Crystal & Space group & System & Functional & Average volume per atom [Å³ per atom] & measured \\
\hline
defect stannite HgIn2Te4 & - & - & r²SCAN & 36.0 & HgIn2Te4 (I-4): volume = 33.81 Å³/atom (diffraction) \\
monoclinic Rb3Fe2O5 & Cm & - & r2SCAN+U & 22.4 & - \\
orthorhombic LiLuSiO4 (lithium lutetium silicate) & Pbcn & - & HSE06 & 10.0 & - \\
hexagonal TiNiP & P63/mmc & NSP calculation & r²SCAN & 13.1 & - \\
monoclinic AuSbTe & C2/c & - & r²SCAN & 28.4 & - \\
rhombohedral Co3ZnH & R3m & - & PBEsol & 9.1 & - \\
CsAu3Te2 & P63/mmc & - & r²SCAN & 40.4 & - \\
trigonal RbBiMgNiO6 & P312 & - & r2SCAN+rVV10 & 15.8 & - \\
LaPtI & P-3m1 & - & r2SCAN+rVV10 & 32.4 & - \\
rhombohedral Co3V3O8 & R-3m & - & r²SCAN & 10.2 & - \\
tetragonal OsV2O6 & P-421m & - & r²SCAN & 10.1 & - \\
hcp technetium & - & - & r²SCAN & 14.2 & volume = 14.30 Å³/atom (diffraction) \\
hexagonal LaRh2Cu3 & P6/mmm & - & r²SCAN & 16.0 & - \\
SiHS & R3 & - & r²SCAN & 22.1 & - \\
tetragonal NaMnP & P4/nmm & - & r2SCAN+rVV10 & 18.4 & - \\
tetragonal Rb2AgNiF5 & P4/mmm & - & r2SCAN+U & 16.4 & - \\
monoclinic Li2B4O7 (LTB) & C2 & - & r²SCAN & 9.7 & Li2B4O7 (I41cd): volume = 8.89 Å³/atom (diffraction) \\
orthorhombic SrPdHfTe3 & Cmcm & - & r2SCAN+rVV10 & 26.9 & - \\
orthorhombic Cs3VO4 (cesium orthovanadate) & Pmn21 & - & PBE & 26.7 & - \\
tetragonal TiMoAl6 & P4/mmm & - & r²SCAN & 15.1 & - \\
HgThSe2 & R-3m & - & r2SCAN+rVV10 & 34.6 & - \\
hexagonal NaMo3Te3 & P63/m & - & r²SCAN & 25.1 & - \\
Cs2SeBr6 & Fm-3m & - & r2SCAN+rVV10 & 33.8 & - \\
orthorhombic Mg3(BO3)2 (magnesium orthoborate) & Pnnm & - & PBE0 & 9.3 & volume = 9.29 Å³/atom (diffraction) \\
orthorhombic Li7Sn2 & Cmmm & - & r²SCAN & 17.7 & volume = 17.84 Å³/atom (diffraction) \\
tetragonal NiReF6 & I4/m & - & PBE+U & 15.2 & - \\
monoclinic Cs3Au3SbAs & P21/m & - & r2SCAN+rVV10 & 34.1 & - \\
monoclinic PbCl4 (lead(IV) chloride) & C2/c & - & PBE & 43.8 & - \\
orthorhombic Sc2NiIn2Sn4 & Cmmm & - & r²SCAN & 22.2 & - \\
cubic LiCaBi & F-43m & - & r2SCAN+rVV10 & 31.0 & - \\
orthorhombic SrSi6 & Cmcm & - & r²SCAN & 19.3 & - \\
orthorhombic HfV2S4 & Pmna & - & r²SCAN & 18.1 & - \\